First-principles data

r2SCAN gives the Ti₉O₂N₄ (101̄2) surface (space group P3̄c1, no. 165) a surface energy of 2.17 J/m². r²SCAN+rVV10 predicts that AlAc₃Se₆ (space group Cmc2₁, no. 36) has a calculated least direct gap of 2.40 eV. HSE06 predicts that stannite CdAg₂GeSe₄ has a volume of 26.6 Å³ per atom. HSE06 predicts that PtZnNa₂O₄ (space group P2/c, no. 13) has a volume of 11.0 Å³ per atom. r2SCAN gives the InPt₂Dy (101̄1) surface (space group P6₃/mmc, no. 194) a surface energy of 1.37 J/m². r²SCAN+rVV10 gives La3O3Se (space group R-3) a volume of 21.7 Å³ per atom. a search for surface states (r²SCAN) gives PbSrGeO₄ (space group P2₁2₁2₁, no. 19) a calculated reach of empty surface states into the gap of 0.00 eV, a calculated reach of filled surface states into the gap of 0.46 eV and a calculated part of the gap that surface states fill of 0.47 eV. r2SCAN gives Ba3V4O13 (space group C2/c) a shear modulus of 15 GPa and a Young's modulus of 41 GPa. r2SCAN gives a neutral Nb vacancy (V(Nb)) in NbGd₃O₇ (space group Cmcm, no. 63) (Nb-rich conditions) a formation energy of 14.80 eV. r2SCAN gives RuCoO₄ (space group Cmmm, no. 65) a density of 6.55 g/cm³, an energy above competing phases of -10 meV/atom, a cohesive energy of 4.92 eV/atom and a states at Fermi level of 0.17 per eV per atom. PBEsol gives the Al₅Ge (001) surface (space group Cmmm, no. 65) a surface energy of 0.95 J/m². r2SCAN gives the Bi₂Ca₃O (121) surface (space group Pbam, no. 55) a surface energy of 0.57 J/m². vdW-DF3-opt2 predicts that As₂Te₂Se (space group R3̄m, no. 166) has a magnetic moment of 0.00 μB per atom. r2SCAN predicts that V₃YO₉ (space group C222₁, no. 20) has a volume of 14.6 Å³ per atom. r2SCAN gives cubic double perovskite WMgBa₂O₆ a volume of 13.3 Å³ per atom. Measurements on it find a volume of 13.32 Å³/atom (diffraction). HSE06 gives ZnHgMg₂S₄ (space group I4̄2m, no. 121) a calculated band gap of 2.83 eV.